Computed values

## W3MoSi8 (Immm)
DFT-PBE results
energy of formation: -0.38 eV per atom

## monoclinic Al1 Ga2 Li3 O1 S5 (Cm)
WC results
energy of formation: -1.25 eV per atom

## monoclinic Al1 As3 Ga1 In2 N1 (Pm)
DFT-PBE results
energy of formation: -0.24 eV per atom

## monoclinic S3 Se2 Te3 Zn8 (Pm)
PET-MAD-S 1.6 (machine-learned potential) results
energy of formation: -0.78 eV per atom

## hexagonal RbZnBr3 (rubidium zinc bromide) (P63/mmc)
MS2 results
remark: doubtful: it includes the strain energy of another functional's geometry
energy of formation: -1.32 eV per atom

## WC-type tantalum(III) nitride
DFT-PBEsol results
energy of formation: -1.36 eV per atom
experiment: TaN (phase not stated): formation enthalpy = -58.2 kcal/mol (298 K)

## tetragonal Rh-Cu-Al compound RhCuAl4 (I422)
DFT (LDA) results
remark: doubtful: it includes the strain energy of another functional's geometry
energy of formation: -0.44 eV per atom

## ilmenite-type magnesium titanium trioxide
DFT-PBEsol results
energy of formation: -3.04 eV per atom
experiment: formation enthalpy = -1570 kJ/mol (298 K, Kubaschewski's thermochemical tables)

## cubic Ag-Li-Zn compound Ag4Li3Zn (Im-3m)
AM05 results
energy of formation: -0.18 eV per atom

## tetragonal Al4 As2 P1 Sb1 (P-42m)
DFT-PBEsol results
energy of formation: -0.37 eV per atom

## tetragonal Ti-Ta-Ru compound TiTaRu2 (P4/mmm)
DFT-PBEsol results
energy of formation: -0.53 eV per atom

## orthorhombic Ba4SnPbO8 (barium tin lead oxide) (Cmmm)
DFT-PBEsol results
remark: doubtful: it includes the strain energy of another functional's geometry
energy of formation: -2.25 eV per atom